Computed values

crystal & symmetry & system & method & remark & calculated electronic band gap [eV] & experimental value \\
\hline
GeMgN$_2$ & I-42d, #122 & (110)-oriented surface, t$_{film}$ = 5.0 Å & hybrid DFT (HSE06) & - & 2.68 & GeMgN2 (Pna21): band gap = 4.28 eV (film, optical transmittance) \\
Mg$_2$Mn$_2$Se$_3$Te & Fmm2, #42 & - & GW (G0W0 from r²SCAN) & not the ground state & 2.48 & - \\
SSnTe & Imma, #74 & (110)-oriented surface, t$_{film}$ = 5.5 Å & hybrid DFT (HSE06) & - & 0.65 & - \\
RbLi2BiCl6 & R-3 & - & hybrid DFT (HSE06) & - & 4.77 & - \\
Ag2ZnCoTeO6 & C2 & - & DFT (PBEsol) & - & 0.00 & - \\
PtSiZr$_4$ & P4/mcc, #124 & (101)-oriented surface, t$_{film}$ = 8.3 Å & DFT (PBEsol) & - & 0.00 & - \\
Fr2TaOCl5 & I4mm & (100) surface, 14.2 Å film & DFT (PBEsol) & - & 2.68 & - \\
Sc2TiB6 & P6/mmm & (10-10) surface, 13.9 Å film & DFT (PBEsol) & - & 0.00 & - \\
rhombohedral Ni3Se2 & R32 & - & hybrid DFT (HSE06) & - & 0.00 & - \\
BNb$_2$Ru$_6$ & Fm-3m, #225 & (111)-oriented surface, t$_{film}$ = 13.6 Å & BEEF-vdW & - & 0.00 & - \\
As$_2$HfMg & R-3m, #166 & (11-20)-oriented surface, t$_{film}$ = 7.6 Å & r²SCAN+D3(BJ) & - & 0.54 & - \\
Ti2PSe2 & R-3m & - & rVV10 & - & 0.00 & - \\
GeK$_2$MgS$_4$ & I-42m, #121 & - & hybrid DFT (HSE06) & - & 4.18 & - \\
BRbS$_3$ & P2$_1$/c, #14 & (001)-oriented surface, t$_{film}$ = 8.4 Å & hybrid DFT (HSE06) & - & 3.46 & - \\
Ag$_7$AuSn & Imm2, #44 & - & DFT (r2SCAN) & - & 0.00 & - \\
As$_2$TiZr & P-3m1, #164 & (11-20)-oriented surface, t$_{film}$ = 5.5 Å & hybrid DFT (HSE06) & - & 0.00 & - \\